Simulation summary

[AM05] Al3BP4 (P-43m): atomic volume = 18.2 A^3/atom
[PET-OMAD-S (machine-learned potential)] ordered W0.5Mo0.5N (P3m1): atomic volume = 11.5 A^3/atom
[PBEsol+D3(BJ)] ZnHgCdMgTe4 (C2): atomic volume = 31.0 A^3/atom
[PET-OMat-S+D3(BJ) (machine-learned potential)] gamma-trigermanium tetranitride: atomic volume = 10.0 A^3/atom
[PBE+D3(BJ)] ordered Hf0.5Zr0.5Se2 (C2/m): atomic volume = 24.3 A^3/atom
[DFT-LDA] BiRu3Hf3As2 (P3): atomic volume = 16.8 A^3/atom
[PBEsol+D3(BJ)] In3AlGa2Se6 (Cm) (remark: doubtful: it relaxed to a cell whose proportions differ from the given one's by over 8%): atomic volume = 22.6 A^3/atom
[MACE-MPA-0 (machine-learned potential)] CoCu2Ti (P4mm): atomic volume = 12.7 A^3/atom
[WC] ordered Hf0.5Zr0.5O2 (I4_1/a): atomic volume = 11.1 A^3/atom
[MACE-MPA-0 (machine-learned potential)] SnAgLi2 (Fm-3m): atomic volume = 17.2 A^3/atom; vs measured: volume = 17.68 Å³/atom (diffraction)
[r2SCAN meta-GGA] InAlMg2P2O10 (P2_1): atomic volume = 13.2 A^3/atom
[SevenNet-l3i5 (machine-learned potential)] Cu2Ca3O4Cl2 (I4/mmm): atomic volume = 14.9 A^3/atom
[DFT (PBEsol)] CaF2-type nickel disilicide: atomic volume = 13.0 A^3/atom; vs measured: volume = 13.17 Å³/atom (diffraction)
[DFT (PBEsol)] Ge4Si (C2/m): atomic volume = 22.3 A^3/atom
[DFT (PBEsol)] ordered Sn0.125Si0.875 (Pm): atomic volume = 21.6 A^3/atom
[PET-MAD-S 1.6 (machine-learned potential)] PbZrH3 (Cmcm): atomic volume = 13.3 A^3/atom
[SevenNet-0 (machine-learned potential)] Ti6CN5 (Cmmm): atomic volume = 9.7 A^3/atom
[r2SCAN meta-GGA] Zn3SeTe2 (P3m1): atomic volume = 26.6 A^3/atom
[MACE-MPA-0 (machine-learned potential)] AlSc2Ga3N6 (P31m): atomic volume = 12.4 A^3/atom
[SevenNet-l3i5 (machine-learned potential)] B3 titanium(IV) carbide: atomic volume = 13.2 A^3/atom; vs measured: TiC (Fm-3m): volume = 10.13 Å³/atom (diffraction)
[PET-MAD-S 1.6 (machine-learned potential)] RhCu3 (Pm-3m): atomic volume = 12.2 A^3/atom
[MEAM (force field)] Al (aluminium) (Fm-3m): atomic volume = 16.5 A^3/atom; vs measured: volume = 16.41 Å³/atom (diffraction)
[PET-OMAD-S (machine-learned potential)] Ag3Ni (Pm-3m): atomic volume = 15.0 A^3/atom
[SevenNet-0 (machine-learned potential)] WVN2 (Imm2): atomic volume = 9.6 A^3/atom